Simulation summary

When wurtzite magnesium sulfide is calculated with DFT-r2SCAN, the average electron effective mass is 0.28 m_0.

We ran PBEsol+D3 on defect chalcopyrite cadmium thioaluminate (remark: doubtful) and found that its mh* (harmonic average over directions) is 1.481 m_0.

When ScPb2NbO6 (scandium lead niobium oxide) in #25 (+1.6% uniaxial strain parallel to [010]) is calculated with DFT-r2SCAN, the average transverse strain is -0.547 %.

When layered hexagonal aluminum nitride (-1.5% isotropic strain within the (10-10) plane) is calculated with rev-vdW-DF2, the calculated lowest direct bandgap is 3.805 eV. Experiment gives AlN (F-43m) a smallest direct gap of 5.93 eV (film, spectroscopic ellipsometry).

When Br1 N1 Na1 Ti1 in #160 is calculated with DFT-PBEsol, the a is 3.310 Å, the lattice constant c is 20.00 Å, the density is 4.325 g/cm3, the average nearest-neighbor distance ⟨dNN⟩ is 2.357 Å, the minimum first-shell distance around N is 2.030 Å and the longest N bond length in the first coordination shell is 2.030 Å.

When hcp Al in P63/mmc is calculated with DFT-PBE, the cell volume per atom is 17 Å3/atom. Measurements on Al (Fm-3m) find a volume of 16.41 Å³/atom (diffraction).

When ferric vanadate in #65 is calculated with DFT-PBEsol, the cell volume per atom is 9 Å3/atom. Experiment gives FeVO4 (Cmcm) a volume of 11.86 Å³/atom (diffraction).

We ran MACE-MPA-0 (machine-learned potential) on Al2 As3 Ga3 N2 in #160 and found that its shear modulus (VRH average) is 31.18 GPa, its modulus of elasticity (Hill average) is 83.27 GPa, its elastic stiffness c11 is 109.8 GPa, its elastic stiffness c12 is 53.48 GPa, its elastic stiffness c13 is 68.66 GPa and its elastic stiffness c33 is 190.5 GPa.

When half-Heusler HfNiSi (16 GPa) is calculated with DFT-PBE (remark: doubtful), the static dielectric constant κ is 23.

When AuCuSn2 intermetallic in #58 (+1% uniaxial strain parallel to [001]) is calculated with DFT-PBE, the a is 5.327 Å, the b-axis length is 7.354 Å, the lattice constant c is 4.436 Å, the density is 9.515 g/cm3, the average nearest-neighbor distance ⟨dNN⟩ is 2.725 Å and the minimum first-shell distance around Au is 2.664 Å.

We ran DFT-PBEsol on Li3BiTe3 in R3c and found that its B0 is 19 GPa.

When RbFeH4 (rubidium iron hydride) in #123 is calculated with DFT-r2SCAN (remark: not the ground state; doubtful: it includes the strain energy of another functional's geometry), the formation energy is 0.1 eV atom⁻¹.

We ran SevenNet-0 (machine-learned potential) on YCo4Ni intermetallic in #187 and found that its formation energy is -0.2 eV atom⁻¹.

We ran SevenNet-l3i5+D3(BJ) (machine-learned potential) on Al2AsPO8 in P222 and found that its formation energy is -2.0 eV atom⁻¹.

We ran PET-OMat-S+D3(BJ) (machine-learned potential) on YGaN2 (yttrium gallium nitride) in #141 (in the unit cell of YScN2) and found that its lowest q = 0 optical phonon frequency ν_opt (minus sign if imaginary) is -209.4 1/cm.

We ran DFT (LDA) on dicesium trisulfide in #36 (+2% isotropic strain within the (010) plane) and found that its strain energy per atom is 1.502 meV atom⁻¹ and its average in-plane normal stress (+ tensile, − compressive) is 0.378 GPa.

We ran r2SCANh on alpha-sodium metavanadate in #15 (-2% isotropic strain within the (001) plane) and found that its calculated Eg is 4.4 eV. As measured, unstrained NaVO3 (C2/c) has a band gap of 3.1 eV (powder, 295 K, diffuse reflectance).

When Si5Ge3 in P-43m (+2.4% biaxial strain in the (111) plane, other dimensions held) is calculated with revPBE, the average electron effective mass is 0.14 m_0.

When PbSn2O3 (lead tin oxide) in #11 is calculated with PBE+D3(BJ), the calculated Eg is 0.2 eV.

We ran DFT-PBE on YScGaN3 (yttrium scandium gallium nitride) in #107 and found that its formation energy is -1.1 eV atom⁻¹.

When Nb2O5 in Cmmm (+1.6% uniaxial strain along [100]) is calculated with DFT-PBE (remark: doubtful: it includes the strain energy of another functional's geometry), the strain energy per atom is 0.609 meV atom⁻¹.

When iron(III) niobate in #65 is calculated with DFT-PBEsol (remark: not the ground state), the formation energy is -2.1 eV atom⁻¹.

When beta-indium monoselenide in #194 (1.5 GPa) is calculated with PBE+D3(BJ), the lowest q = 0 optical phonon frequency ν_opt (minus sign if imaginary) is 22.50 1/cm.

We ran DFT-PBE on Al3PAsSb in P3m1 (at 8 GPa) and found that its cell volume per atom is 22 Å3/atom.